DFT results

V3GeSi5 in I4mm, no. 107, on the lattice of W3GeSi5 by PBEsol => calculated Eg 0.0 eV
Hg2Ge2PAs3 in P1 by SevenNet-l3i5 (machine-learned potential) => bulk modulus K 59 GPa
C4H16Cl4FeN2 in P21/c, no. 14, at 0.5 GPa by HISS => magnetic moment per atom 0.1 μB per atom
PtAuO2 in P2/m, no. 10 by r2SCAN => calculated density 12.46 g/cm3, average nearest-neighbor distance ⟨dNN⟩ 2.085 Å, unit-cell edge length a 6.014 Å, lattice constant b 3.102 Å, c 6.235 Å, β angle of the conventional unit cell 103.6 deg
orthorhombic Sb2S3, +1.5% biaxial strain in the (100) plane, other dimensions held by HSE06+D3(BJ) => calculated Eg 1.9 eV [experimental value: unstrained Sb2S3 (orthorhombic, Pnma): band gap = 1.72 eV (298 K, direct)]
ordered Hf0.5Zr0.5S1.25Se0.75 in Pm, no. 6, +3% shear strain between [100] and [010] by r2SCAN+D3(BJ) => average nearest-neighbor distance ⟨dNN⟩ 2.566 Å, min. S–1NN distance 2.523 Å, maximum first-shell bond length around sulfur 2.583 Å
Ca6Cr2O in Fm-3m by r2SCAN (remark: not the ground state) => magnetic moment per atom 1.0 μB per atom
GdAgAl4Ge2 in R-3m, no. 166 by HSE06 => near-Fermi-level density of states (DOS, window half-width ≈ 0.2 eV) 0.172 states/eV per atom, spin polarization near EF 7.59 %, maximum site-projected spin moment 7.130 μ_B
CaNi2GeSi in P4/nmm, no. 129, on the lattice of CaPt2GeSi by MS1 => near-Fermi-level density of states (DOS, window half-width ≈ 0.2 eV) 0.576 states/eV per atom
wurtzite LiBr in P63mc, at 1.5 GPa by PET-OMat-S (machine-learned potential) => volume per atom 24 Å³ per atom [experimental value: LiBr (Fm-3m) at ambient pressure: volume = 20.81 Å³/atom (diffraction)]
Co2PtPd in Pmmm, no. 47, on the lattice of Co2PtCu by PBEsol+SOC => magnetic moment per atom 1.0 μB per atom
CaAl2As2 in P63/mmc, no. 194, on the lattice of CaTl2As2 by PBEsol => Voigt–Reuss–Hill shear modulus 26.68 GPa, Young's modulus (Voigt–Reuss–Hill average) 58.31 GPa, second-order elastic constant C11 61.74 GPa, second-order elastic constant C12 5.33 GPa, second-order elastic constant C13 4.22 GPa, second-order elastic constant C33 63.83 GPa
Ba2CuSi2O7 in P-421m, at 6 GPa by AK13 => magnetic moment per atom 0.1 μB per atom
CsRbIrCl4Br2 in I-4m2, no. 119, +3.6% biaxial strain in the (001) plane by MACE-MPA-0 (machine-learned potential) => energy relative to the unstrained structure 4.322 meV/atom, average in-plane stress (σxx + σyy)/2 (tensile > 0) 0.550 GPa
LuCu5 in F-43m by HSE06 => near-Fermi-level density of states (DOS, window half-width ≈ 0.2 eV) 0.447 states/eV per atom
VMn11B2C2 in Amm2, no. 38 by PBE => ΔHf -0.2 eV/atom
Cr4ZrSe8 in P-3m1, +2.25% biaxial strain in the (0001) plane by PBEsol+SOC => magnetic moment per atom 0.8 μB per atom
Ge2Si9C5 in R3m by PET-OMAD-S (machine-learned potential) => frequency of the lowest Γ-point optical mode (negative values denote imaginary frequencies) 40.00 cm-1
C10H12N2 in Cc, no. 9, at 0.5 GPa by r2SCAN+D3(BJ) => maximum first-shell bond length around hydrogen 1.096 Å, ΔV/V0 -2.741 %
RbAu2As in Cmcm by PET-MAD-S 1.6+D3(BJ) (machine-learned potential) => ΔHf -0.4 eV/atom
FeAu5Ag2 in I4/mmm, no. 139 by vdW-DF-C09 => magnetic moment per atom 0.4 μB per atom
SnGa4S7 in Pc, no. 7, +2% biaxial strain in the (001) plane by r2SCAN => maximum first-shell bond length around gallium 2.359 Å, lattice strain perpendicular to the (001) planes -0.693 %
2H-YCuO2 in P63/mmc, no. 194, +2.4% biaxial strain in the (10-10) plane by DD-RSH-CAM => calculated Eg 4.8 eV [experimental value: unstrained YCuO2 (phase not stated): optical gap = 3.5 eV]
CaMg6Lu in P-6m2 by r2SCAN => ΔHf 0.0 eV/atom